NiMn2Si (I-4m2), (100)-oriented surface, film thickness 3.6 Å by GGA-PBEsol -> surface formation energy 2.47 J m⁻²
wurtzite BN, (11-20)-oriented surface, film thickness 7.7 Å by HSE06@PBE -> calculated band gap Eg 5.45 eV; vs expt.: bulk BN (P63/mmc): optical gap 5.96 eV (luminescence excitation)
InAlAsSb (R3m), (11-20) surface, 6.5 Å film by GGA-PBEsol -> ionization potential (IP) 4.95 eV
NbTiC2 (P4/mmm), (110)-oriented surface, film thickness 8.8 Å by GGA-PBE -> DOS within ~0.2 eV of EF 0.247 states/eV per atom
Cu2AgPt (Pmm2), (110)-oriented surface, film thickness 6.6 Å by PET-MAD-S 1.6 (machine-learned potential) -> surface formation energy 1.35 J m⁻²
ordered PdGe0.5Si0.5 (Pmn2_1) by PET-OMat-S (machine-learned potential) -> arithmetic mean of the Voigt and Reuss shear moduli 44.81 GPa, Young's modulus (Voigt–Reuss–Hill average) 121.0 GPa, highest Gamma-point phonon wavenumber of the calculated cell 347.9 cm⁻¹
ordered InP0.5As0.5 (P-4m2), neutral vacancy on the As sublattice (V_As), 32 atoms per supercell, pure elements as reference by GGA-PBE -> formation enthalpy 2.43 eV
ordered Mg0.5Zn0.5Ga2O4 (F-43m) by mBJ (remark: doubtful) -> mh* (harmonic average over directions) 1.481 mₑ
NiCo2Mo2Si4 (P3m1) by PET-OMat-S (machine-learned potential) -> lowest optical phonon frequency at Γ (imaginary shown as negative) 63.37 cm⁻¹
ordered Hf0.6Zr0.4N (C2/m) by PET-OMat-S (machine-learned potential) -> bulk modulus B 245 GPa
ordered In0.625Al0.125Ga0.25P0.375Sb0.625 (Pm) by SevenNet-l3i5 (machine-learned potential) -> bulk modulus B 44 GPa
Cs2SnI3Cl3 (Fmm2) by GGA-PBE -> formation energy from the elements -1.29 eV/atom
Fe3Pd (Fm-3m), (110)-oriented surface, film thickness 8.3 Å by GGA-PBEsol -> DOS within ~0.2 eV of EF 0.926 states/eV per atom, spin polarisation of the electronic states near the Fermi level -64.82 %, maximum local spin moment 2.948 μ_B
hcp Ru (P6_3/mmc), (10-10)-oriented surface, film thickness 18.8 Å by GGA-PBEsol -> workfunction 4.89 eV; vs expt.: work function 4.6 eV (single crystal, (10-10) face, recommended from several methods)
Al3GaIn2As6 (C2/m), neutral vacancy on the Al sublattice (V_Al) (site 2 of 2), periodic cell with 36 atoms by r2SCAN+rVV10 -> DOS within ~0.4 eV of EF 0.216 states/eV per atom
CsCNS, (100) film, about 8 Å thick, with Se for the outermost S by GGA-PBE -> calculated band gap Eg 3.78 eV
Fe2SeTe (P-6m2) by GGA-PBEsol -> net spin moment 0.84 μB per atom
MoGeSi (I4mm), As substituting for Ge, 1 in 9 by r²SCAN -> DOS within ~0.4 eV of EF 0.178 states/eV per atom
ordered Mg0.75Cd0.125Zn0.125O (P2/m), F atom occupying an O lattice site (F_O) (site 3 of 4), 6.25% F-doped by mBJ -> calculated largest eigenvalue gap in the neighborhood of the Fermi level 3.924 eV, calculated gap between the highest occupied and lowest unoccupied levels 0.000 eV
Ga3Pd2La (P6/mmm), neutral Ga interstitial (Ga_i), periodic cell with 36 atoms by RPBE -> DOS within ~0.4 eV of EF 0.366 states/eV per atom
TiGeCSi (P3m1), (11-20)-oriented surface, film thickness 3.6 Å by GGA-PBEsol -> ionization potential (IP) 3.52 eV
SnCuO2 (P4mm) by rVV10 -> unit-cell edge length a 3.864 angstrom, c-axis lattice parameter 4.331 angstrom
ordered In0.5Ga0.5Se (P3m1) by PET-OMat-S+D3(BJ) (machine-learned potential) -> mean atomic volume 26.8 Å³ per atom
zinc blende GaN, (110)-oriented surface, film thickness 7.9 Å by PBEsol+D3 -> ionization potential (IP) 5.82 eV; vs expt.: GaN (P63mc): ionisation energy 7.5 eV (p-type; sum of electron affinity and band gap)
ordered Sn0.125Si0.375Ge0.5 (P-43m) by PET-MAD-S 1.6 (machine-learned potential) -> arithmetic mean of the Voigt and Reuss shear moduli 37.94 GPa, Young's modulus (Voigt–Reuss–Hill average) 96.44 GPa, ΔH_mix relative to SnGe (F-43m) and SiGe (F-43m) 42.15 meV atom⁻¹
SnTiSr2O6 (I4/m), (100)-oriented surface, film thickness 8.5 Å by GGA-PBEsol -> ionization potential (IP) 6.28 eV
ordered Hf0.75Zr0.125Ti0.125N (Fm-3m) by PET-OMat-S (machine-learned potential) -> mean atomic volume 11.5 Å³ per atom
GaReBe4 (F-43m), Al atom occupying a Ga lattice site (Al_Ga), 1 of 4 replaced by GGA-PBE -> DOS within ~0.4 eV of EF 0.481 states/eV per atom
Co2Pd (P-6m2) by r²SCAN -> DOS within ~0.4 eV of EF 1.076 states/eV per atom, spin polarisation of the electronic states near the Fermi level -41.52 %, maximum local spin moment 2.087 μ_B
ordered Sn0.25Si0.25Ge0.5 (P3m1), (11-20)-oriented surface, d_slab = 6.2 Å, hydrogen termination by GGA-PBEsol -> ionization potential (IP) 5.01 eV
NiCe2Si3 (P-6m2), (11-20)-oriented surface, film thickness 6.0 Å by r²SCAN -> calculated band gap Eg 0.00 eV
Hg2SSe (P3m1), neutral S interstitial, 36-atom cell by HSE -> calculated largest eigenvalue gap in the neighborhood of the Fermi level 0.334 eV, calculated gap between the highest occupied and lowest unoccupied levels 0.334 eV